First-principles data

Task: estimate the SevenNet-l3i5 (machine-learned potential) result for rhombohedral Sr$_{2}$ScTaO$_{6}$ (space group R$\bar{3}$, No. 148).
Answer: formation energy per atom -3.21 eV per atom

Task: estimate the r²SCAN result for In2Al2As3Bi (space group Pm).
Answer: formation energy per atom -0.35 eV per atom

Task: estimate the r²SCAN result for MoPt2-type VPt$_{2}$.
Answer: formation energy per atom -0.60 eV per atom
When it is measured, the formation enthalpy is -111.6 kJ/mol (direct synthesis calorimetry at 1473 K).

Task: estimate the GGA-PBE result for an ultrathin sheet of ordered PtSe$_{1.5}$S$_{0.5}$ (remark: doubtful: it includes the strain energy of another functional's geometry).
Answer: formation energy per atom -0.37 eV per atom

Q: What does r2SCAN+rVV10 give for TiSn3Se8 (space group P-3m1) (remark: doubtful: it includes the strain energy of another functional's geometry)?
A: The formation energy per atom is -0.64 eV per atom.

Task: estimate the vdW-DF2 result for TiSnS3Se (space group P3m1) (remark: doubtful: it includes the strain energy of another functional's geometry).
Answer: formation energy per atom -0.79 eV per atom

Task: estimate the GGA-PBEsol result for AgScV2O6 (space group P4/mmm).
Answer: formation energy per atom -2.18 eV per atom

Task: estimate the LDA result for Hf4ZrCN4 (space group R3m) (remark: doubtful: it includes the strain energy of another functional's geometry).
Answer: formation energy per atom -1.96 eV per atom

Task: estimate the r²SCAN result for tetragonal NbZr$_{2}$TiO$_{8}$ (space group I$\bar{4}$, No. 82) (remark: doubtful: it includes the strain energy of another functional's geometry).
Answer: formation energy per atom -3.33 eV per atom

Q: What does PET-OMAD-S (machine-learned potential) give for monoclinic In$_{4}$P$_{2}$AsSb (space group Cm, No. 8)?
A: The formation energy per atom is -0.15 eV per atom.

Task: estimate the PET-OMAD-S (machine-learned potential) result for rhombohedral Ga$_{2}$Se$_{2}$Te (space group R$\bar{3}$m, No. 166) (remark: doubtful: it includes the strain energy of another functional's geometry).
Answer: formation energy per atom -0.35 eV per atom

Task: estimate the optB88-vdW result for hexagonal PbSiN$_{2}$ (space group P$\bar{6}$m2, No. 187) (remark: doubtful: it includes the strain energy of another functional's geometry).
Answer: formation energy per atom 0.98 eV per atom

Task: estimate the GGA-PBEsol result for tetragonal SrAl$_{2}$SnO$_{6}$ (space group I$\bar{4}$2m, No. 121).
Answer: formation energy per atom -2.52 eV per atom

Q: What does MACE-MPA-0 (machine-learned potential) give for tetragonal HfZrNbN$_{3}$ (space group I4mm, No. 107)?
A: The formation energy per atom is -1.53 eV per atom.

Q: What does BLYP give for tetragonal Ba$_{8}$Sb$_{4}$OH$_{2}$ (space group I4/mmm, No. 139) (remark: doubtful: it includes the strain energy of another functional's geometry)?
A: The formation energy per atom is -1.17 eV per atom.

Q: What does LDA give for trigonal K$_{2}$Ge$_{2}$CS (space group P3m1, No. 156)?
A: The formation energy per atom is 0.12 eV per atom.

Q: What does LDA give for Ba2ZnTeO6 (space group Fm-3m)?
A: The formation energy per atom is -2.36 eV per atom.

Q: What does GGA-PBEsol give for orthorhombic ZrPtCo$_{5}$Ge$_{6}$ (space group Cmm2, No. 35)?
A: The formation energy per atom is -0.38 eV per atom.

Q: What does SevenNet-0 (machine-learned potential) give for tetragonal ScPb$_{2}$TaO$_{6}$ (space group P4/mmm, No. 123)?
A: The formation energy per atom is -2.36 eV per atom.

Task: estimate the PET-MAD-S 1.6 (machine-learned potential) result for tetragonal ordered Sn$_{0.5}$Ge$_{2.5}$N$_{4}$ (space group I$\bar{4}$, No. 82).
Answer: formation energy per atom -0.04 eV per atom

Task: estimate the GGA-PBE result for rhombohedral Sc$_{3}$YGaN$_{5}$ (space group R3m, No. 160).
Answer: formation energy per atom -1.41 eV per atom

Task: estimate the GGA-PBE result for orthorhombic Na$_{2}$SiO$_{3}$ (space group Cmc2$_{1}$, No. 36) (remark: doubtful: it includes the strain energy of another functional's geometry).
Answer: formation energy per atom -2.32 eV per atom
Measurements on Na2SiO3 (Cmc21) find a formation enthalpy of -1554.9 kJ/mol (298 K).

Q: What does LAK give for corundum-type In2O3 (space group R-3c) (remark: doubtful: it includes the strain energy of another functional's geometry)?
A: The formation energy per atom is -2.00 eV per atom.
In experiments on it, the formation enthalpy is -1.9193 eV/atom (α, 298 K).

Task: estimate the PET-OMAD-S (machine-learned potential) result for hexagonal HgSnS$_{2}$ (space group P$\bar{6}$m2, No. 187) (remark: doubtful: it includes the strain energy of another functional's geometry).
Answer: formation energy per atom -0.11 eV per atom

Task: estimate the MACE-MPA-0 (machine-learned potential) result for orthorhombic TiTaSi$_{2}$ (space group Pmm2, No. 25).
Answer: formation energy per atom -0.37 eV per atom

Task: estimate the SevenNet-0 (machine-learned potential) result for KBa4Bi3O (space group I4/mcm).
Answer: formation energy per atom -1.28 eV per atom

Task: estimate the MACE-MPA-0 (machine-learned potential) result for an ultrathin sheet of Pb$_{3}$GeSe$_{4}$.
Answer: formation energy per atom -0.26 eV per atom

Task: estimate the PET-OMAD-S (machine-learned potential) result for HfSi5C6 (space group P3m1).
Answer: formation energy per atom -0.15 eV per atom

Task: estimate the RPBE result for trigonal CdZn$_{2}$O$_{3}$ (space group P3m1, No. 156).
Answer: formation energy per atom -1.14 eV per atom

Q: What does GGA-PBE give for tetragonal Lu$_{2}$MnGa$_{8}$ (space group P4/mmm, No. 123)?
A: The formation energy per atom is -0.38 eV per atom.

Q: What does GGA-PBE give for an ultrathin sheet of VSSe?
A: The formation energy per atom is -0.80 eV per atom.

Task: estimate the GGA-PBEsol result for RuFe (space group Pm-3m).
Answer: formation energy per atom 0.21 eV per atom